DFT results

We ran PBE+D3(BJ) on Ta2WMoSe8 (P3m1) (-1.5% biaxial strain in the (0001) plane) and found that its density of states within about 0.4 eV of the Fermi energy is 0.367 states/eV per atom, its energy difference ΔE with respect to the unstrained lattice is 6.612 meV atom⁻¹ and its ⟨σ∥⟩ (tension positive) is -3.400 GPa.
We ran PET-MAD-S 1.6 (machine-learned potential) on TaNbGe4 (F222, no. 22) and found that its K0 is 136 GPa.
We ran PET-OMAD-S+D3(BJ) (machine-learned potential) on InGaAlP3 (Cc, no. 9) and found that its V/N is 21 Å³ per atom.
We ran GFN1-xTB (tight binding) on Ge3C (P3m1, no. 156) (+2.4% biaxial strain in the (10-10) plane) and found that its V/N is 19 Å³ per atom.
We ran PET-MAD-S 1.6 (machine-learned potential) on In3GaTe4 (I422, no. 97) (+3% biaxial strain in the (001) plane) and found that its energy difference ΔE with respect to the unstrained lattice is 6.930 meV atom⁻¹ and its ⟨σ∥⟩ (tension positive) is 1.108 GPa.
We ran rev-vdW-DF2 on MgO (P4/mmm) and found that its V/N is 16 Å³ per atom. When MgO (Fm-3m) is measured, the volume is 9.35 Å³/atom (300 K, diffraction).
We ran DFT (PBEsol) on PtIn2 (Fm-3m) (at 2 GPa) and found that its unit-cell edge length a is 6.336 angstrom, its crystal density is 11.09 g/cc, its nearest-neighbor distance averaged over all atoms is 2.744 angstrom, its minimum first-shell coordination distance d_min of In is 2.744 angstrom, its distance from In to its farthest first-shell neighbor is 2.744 angstrom and its volumetric change is -1.721 %. In experiments on PtIn2 (C1 (fluorite or antifluorite type), Fm-3m) at ambient pressure, a = 6.35 Å. In experiments on PtIn2 (damiaoite, Fm-3m) at ambient pressure, the density is 10.94 g/cm³ (given as specific gravity).
We ran HSEsol on BaFe2TiO6 (R3, no. 146) (-1% uniaxial strain along [0001]) and found that its total magnetic moment per atom is 0.0 μ_B/atom.
When GeSiS4 (I-4, no. 82) (+3% uniaxial strain along [001]) is calculated with PBE+D3, the calculated electronic band gap is 2.1 eV.
We ran MACE-MPA-0+D3(BJ) (machine-learned potential) on HAlO2 (Pnnm, no. 58) and found that its K0 is 223 GPa. In experiments on HAlO2 (Pmn21), the bulk modulus is 152 GPa (powder, static compression).
When rock-salt AgCl (Fm-3m) is calculated with DFT (PBE), the crystal density is 5.403 g/cc, the nearest-neighbor distance averaged over all atoms is 2.803 angstrom, the unit-cell edge length a is 5.606 angstrom and the mean Ag-site bond distance (CN = 6) is 2.803 angstrom. In experiments on it, the density is 5.56 g/cm³ (face centered cubic) and a = 5.55 Å (298 K).
We ran EAM (force field) on TaW3 (Pm-3n) (+1% biaxial strain in the (110) plane) and found that its energy difference ΔE with respect to the unstrained lattice is 4.843 meV atom⁻¹ and its ⟨σ∥⟩ (tension positive) is 4.609 GPa.
We ran DFT (PBE) on ZrFeAl (Amm2, no. 38) and found that its V/N is 16 Å³ per atom.
We ran PW91 on YPb2TaO6 (Amm2, no. 38) (+4.5% uniaxial strain along [010]) and found that its hole effective mass mh* harmonically averaged over directions is 0.773 m_e, its energy difference ΔE with respect to the unstrained lattice is 10.61 meV atom⁻¹ and its σ (uniaxial, tension positive) is 4.614 GPa.
We ran PBE+D3(BJ) on Ca4PI5 (I4/mmm, no. 139) and found that its hole effective mass mh* harmonically averaged over directions is 0.778 m_e.
When WIrO4 (P-421m, no. 113) is calculated with DFT (PBE), the ΔHf is -1.3 eV atom⁻¹.